Simulation summary

crystal  symmetry  case  theory  remark  result  measured
PtNiSi  F-43m  -1.5% biaxial strain in the (110) plane  vdW-DF2  -  DOS within ~0.2 eV of EF 0.485 states/eV per atom; avg. Fermi velocity vF 5.880 10⁵ m/s  -
defect chalcopyrite In2ZnSe4  -  +2% (001) biaxial strain, out-of-plane dimension fixed  PET-OMAD-S (machine-learned potential)  -  frequency of the lowest Γ-point optical mode (negative values denote imaginary frequencies) 65.79 cm-1  -
orthorhombic ordered W0.5Mo0.5  No. 65  -4.5% (001) biaxial strain, out-of-plane dimension fixed  PBEsol  -  frequency of the lowest Γ-point optical mode (negative values denote imaginary frequencies) 161.4 cm-1  -
monoclinic VInP2Cl2  No. 6  +1% biaxial strain parallel to (100)  rev-vdW-DF2  -  maximum atom-resolved spin moment 1.761 μB; elastic strain energy 0.581 meV/atom; average in-plane normal stress (+ tensile, − compressive) 0.500 GPa  -
tetragonal SnZrBa2O6  No. 123  -  MACE-MPA-0 (machine-learned potential)  -  frequency of the lowest Γ-point optical mode (negative values denote imaginary frequencies) 72.81 cm-1  -
tetragonal TiSnSr2O6  No. 87  -0.5% biaxial strain parallel to (100)  PET-MAD-S 1.6 (machine-learned potential)  -  elastic strain energy 0.684 meV/atom; average in-plane normal stress (+ tensile, − compressive) -1.755 GPa  -
NiIn3  Immm  -  LDA  doubtful  avg. Fermi velocity vF 8.622 10⁵ m/s  -
SnWO5  Cc  -2% uniaxial strain along [010]  AM05  doubtful  directionally averaged hole effective mass (harmonic mean) 8.458 m₀  -
spinel MgGa2O4  Fd-3m  at 6 GPa  PBE  -  average volume per atom 10.6 Å³ per atom  -
triclinic ordered WS1.25Se0.75  No. 1  -  PBE+D3(BJ)  -  total energy with respect to the Cm configuration with 45% unlike-atom pairs -1.897 meV/atom  -
tetragonal NaTaO3  P4/mbm  -  BLYP  -  average volume per atom 12.5 Å³ per atom  NaTaO3 (Pnma): volume 11.74 Å³/atom (diffraction)
hexagonal ordered W0.5Mo0.5SeTe  No. 187  -  PBE  -  theoretical Eg (direct) 0.409 eV  -
monoclinic ordered Zr0.5Ti0.5O2  No. 8  +3% biaxial strain parallel to (001)  PET-OMat-S+D3(BJ) (machine-learned potential)  doubtful  average volume per atom 13.9 Å³ per atom  -
orthorhombic ordered In0.5Ga0.5Sb  No. 59  -  PBE  doubtful: it includes the strain energy of another functional's geometry  ΔHf 0.10 eV/atom  -
rhombohedral ordered Zr0.5Ti0.5N  No. 166  -  PBE  -  crystallographic density Dx 6.381 g/cm3; average nearest-neighbor distance 2.192 Å; unit-cell parameter a 3.138 Å; cell length c 15.30 Å; shortest distance between titanium and a neighbouring atom 2.167 Å  -
trigonal Cr3Mo4TiN8  No. 156  -  LDA (VWN)  -  DOS within ~0.4 eV of EF 0.566 states/eV per atom  -
trigonal ordered Sc0.25Ga0.25Al0.5N  No. 156  -  MACE-MPA-0 (machine-learned potential)  -  VRH shear modulus G 71.96 GPa; Hill-averaged Young's modulus 188.0 GPa; C11 296.9 GPa; C12 109.0 GPa; C13 94.53 GPa; C33 270.7 GPa  -
tetragonal In4NSb3  No. 115  -  PBE+D3(BJ)  -  DOS within ~0.2 eV of EF 0.206 states/eV per atom  -
δ-SnAu  No. 194  -  PBE  -  ΔHf -0.19 eV/atom  formation enthalpy -30.5 kJ/mol (hexagonal, 298 K)
trigonal ordered GaTe0.5Se0.25S0.25  No. 156  ε_[11-20] = -1.6%, uniaxial  MACE-MPA-0+D3(BJ) (machine-learned potential)  -  elastic strain energy 1.293 meV/atom; axial stress under uniaxial loading (tensile positive) -0.976 GPa  -
tetragonal Si2CGe  No. 115  -1% biaxial strain parallel to (001)  PBE  -  DOS within ~0.2 eV of EF 0.227 states/eV per atom; elastic strain energy 2.331 meV/atom; average in-plane normal stress (+ tensile, − compressive) -2.223 GPa  -
Pt5RuGe2Si  Pm  +2% biaxial strain in the (100) plane, other dimensions held  RPBE  -  DOS within ~0.2 eV of EF 0.519 states/eV per atom  -
Sr2TiMnO6  P4/mmm  +1.6% biaxial strain in the (001) plane, other dimensions held  SCAN  not the ground state  theoretical Eg 0.00 eV  -
trigonal ordered HfS1.5Se0.5  No. 164  -  LDA  doubtful: it includes the strain energy of another functional's geometry  ΔHf -1.74 eV/atom  -
CdZnGe2O6  R3  -  r2SCAN  -  unit-cell parameter a 5.062 Å; cell length c 14.43 Å; crystallographic density Dx 6.520 g/cm3; average nearest-neighbor distance 1.927 Å  -
tetragonal ordered Ti0.2Zr0.8O2  No. 139  -  MACE-MPA-0 (machine-learned potential)  -  average volume per atom 11.1 Å³ per atom  -
monoclinic NbV2FeO8  No. 12  -  PET-OMat-S (machine-learned potential)  not the ground state  average volume per atom 11.0 Å³ per atom  -
orthorhombic Mo3W4Ta  No. 65  -  PW91  -  average volume per atom 16.2 Å³ per atom  -
trigonal InCuSe2  No. 156  +1% biaxial strain parallel to (0001)  PET-MAD-S 1.6 (machine-learned potential)  -  frequency of the lowest Γ-point optical mode (negative values denote imaginary frequencies) 33.57 cm-1  -
tetragonal In2SnS2Te2  No. 119  -  LDA  doubtful: it includes the strain energy of another functional's geometry  ΔHf -0.29 eV/atom  -
monoclinic ordered Hf0.25Ti0.75Si  No. 6  -1% biaxial strain parallel to (001)  PBE  -  DOS within ~0.2 eV of EF 0.283 states/eV per atom  -
Ga5Al3N8  Cm  -0.75% uniaxial strain along [001]  GLLB-SC  -  directionally averaged hole effective mass (harmonic mean) 0.586 m₀  -